1. Li2EuYbH6 in P4/mmm: r2SCAN largest atomic moment 6.75 μB, magnetisation 0.84 T, size of the spin polarisation at Fermi level 90 %, lead of parallel spins over the best other order 5 meV per magnetic atom
2. monoclinic Mn3Ca2O8 in C2/m: r2SCAN+U (remark: the magnetic order is undecided) largest atomic moment 2.64 μB, magnetisation 0.70 T, lead of parallel spins over the best other order 0.0 meV per magnetic atom [experiment: ordered moment 2 μB (for Mn, 4 K, neutron powder diffraction)]
3. tetragonal AlMnY in P4/nmm: r2SCAN largest atomic moment 3.83 μB, magnetisation 0.00 T, size of the spin polarisation at Fermi level 0.0 %, lead of parallel spins over the best other order -105 meV per magnetic atom
4. zincblende CoO: PBE+U largest atomic moment 2.40 μB, magnetisation 0.00 T, lead of parallel spins over the best other order -103 meV per magnetic atom [experiment: CoO (Fm-3m): ordered moment 3.8 μB (for Co, bulk)]